DFT results

Compound; Symmetry; Case; Theory; Remark; Calculated bandgap [eV]; measured
tetragonal Zr3TiO8; I-42m; -; vdW-DF-C09; -; 3.42; -
tetragonal KCuO; I4/mmm; -; PBEsol; -; 1.22; -
tetragonal IrCo2NiAl4; P4/mmm; -; PBEsol; -; 0.00; -
tetragonal WMoO6; P4mm; -; PBE0@PBE; -; 2.41; -
tetragonal InGaN2; P-4m2; -; HSE06@PBE; -; 1.14; In0.5Ga0.5N (alloy, wurtzite, P63mc): band gap = 1.75 eV (film, 295 K, optical absorption)
rhombohedral Y2Pd2BiSb; R3m; on the lattice of Y2Ni2BiSb; PBEsol; -; 0.23; -
tetragonal Sr2SnTiO6; P4/mmm; -; PBEsol0; -; 4.10; -
tetragonal chromium(III) nitride; I4/mmm; -1.2% biaxial strain in the (001) plane; r2SCAN; -; 0.00; -
cubic CeN2; Fm-3m; at 6 GPa; PBEsol; -; 0.00; -
chalcopyrite copper aluminium disulphide; I-42d; -1% uniaxial strain along [100]; PBEsol; -; 1.59; unstrained CuAlS2 (I-42d): band gap = 3.5 eV (optical absorption and thermoreflectance)
B4NP3; Pmm2; -; PBEsol; -; 0.50; -
MnFeSb; P-62m; -; LDA; -; 0.00; -
MnNiC2O6; R-3; -; vdW-DF-cx; -; 1.02; -
In4SeS3; Pm; -; HSE06@PBE; doubtful; 1.45; -
thortveitite-type In2Ge2O7; C2/m; +1.8% shear strain between [100] and [010]; PBE; -; 2.00; unstrained In2Ge2O7 (C2/m): band gap = 4.43 eV
cubic titanium(IV) oxide; Fd-3m; -; RPBE; -; 3.21; TiO2 (phase not stated): band gap = 3.2 eV (pure)
trigonal HgMg3S2Se2; P3m1; -; GW (G0W0 from PBE); -; 1.93; -
tetragonal Cd3F2Br4; I4/mmm; -; HSE06@PBE; -; 2.78; -
monoclinic In5Al3P7As; Cm; -1.5% biaxial strain in the (001) plane; PBE0@PBE; -; 2.67; -
3R-moly disulfide; -; +1.5% biaxial strain in the (0001) plane, other dimensions held; GFN1-xTB (tight binding); doubtful: it relaxed to a cell whose proportions differ from the given one's by over 8%; 0.86; -
Cd2MgZnS2Se2; Fmm2; -2.4% uniaxial strain along [010]; PBE0@PBE; -; 2.89; -
tetragonal Ba2TiSnO6; P4/mmm; -; B3LYP; -; 4.39; -
rhombohedral SiGe; R-3m; +2% uniaxial strain along [11-20]; HSE06@PBE; -; 0.75; Si0.5Ge0.5 (alloy, amorphous): optical gap = 1.43 eV (film, hydrogenated a-Si,Ge:H, about 50 at.% Ge, magnetron sputtered, Tauc plot)
orthorhombic In3GaAs4; Amm2; at 8 GPa; PBE+D3(BJ); -; 0.00; In3GaAs4 (alloy, F-43m) at ambient pressure: band gap = 0.57 eV (13 K, photoluminescence)